[GW (G0W0@PBE)] ZrSe2 (P42/nmc): calculated VBM–CBM gap = 0.99 eV; vs experimental value: ZrSe2 (P-3m1): band gap 1.18 eV
[DFT-PBE] tetragonal ScBN2 (I4_1/amd, no. 141), at 5 GPa (remark: doubtful: the gap is so narrow that the bands may be crossed or inverted): calculated VBM–CBM gap = 0.02 eV
[r2SCAN+rVV10] trigonal Al3Ga5Se8 (P3m1, no. 156), -1% equibiaxial strain in (0001): calculated VBM–CBM gap = 1.41 eV
[AM05] SnGeSi10 (Cm), -1% biaxial strain in the (100) plane: calculated VBM–CBM gap = 0.37 eV
[DFT-PBE] hexagonal lithium indium oxide (P6_3/mmc, no. 194): calculated VBM–CBM gap = 1.86 eV; vs experimental value: LiInO2 (I41/amd): optical gap 4.0 eV (from a Tauc plot, at an unstated temperature, by diffuse reflectance, on a powder)
[DFT-HSE06] tetragonal bismuth arsenate (I-4, no. 82), at 1 GPa: calculated VBM–CBM gap = 4.34 eV
[DFT-PBE] pyrochlore AgTaO3 (Fd-3m, no. 227): calculated VBM–CBM gap = 0.95 eV
[DFT-PBEsol] cubic manganese gallium nitride (Pm-3m, no. 221), +0.5% equibiaxial strain in (001): calculated VBM–CBM gap = 0.00 eV
[DFT (LDA)] tetragonal CoMnK2F6 (P4/mmm, no. 123), uniaxial strain ∥ [100]: +1.6% (remark: not the ground state): calculated VBM–CBM gap = 0.00 eV
[DFT (LDA)] ZrTiSe4 (P2/m), +0.5% biaxial strain in the (100) plane: calculated VBM–CBM gap = 0.00 eV
[DFT-PBE] orthorhombic NiPdMnFe (Pmmm, no. 47), uniaxial strain ∥ [010]: +2%: calculated VBM–CBM gap = 0.00 eV
[HSE03] Mg2SSe (P3m1): calculated VBM–CBM gap = 3.67 eV
[DFT-HSE06] trigonal GdLaO2Se (P3m1, no. 156): calculated VBM–CBM gap = 3.35 eV
[HSE06@PBE] monoclinic W4Se7Te (Pm, no. 6), +1.6% equibiaxial strain in (001): calculated VBM–CBM gap = 1.15 eV
[rVV10] PbCdS2 (P4/mmm), on the lattice of PbCdSe2: calculated VBM–CBM gap = 0.00 eV
[GLLB-SC] half-Heusler TaFeSb (F-43m), +1.5% uniaxial strain along [110]: calculated VBM–CBM gap = 1.60 eV; vs experimental value: unstrained TaFeSb (F-43m): band gap 0.53 eV (room-temperature FTIR reflectance)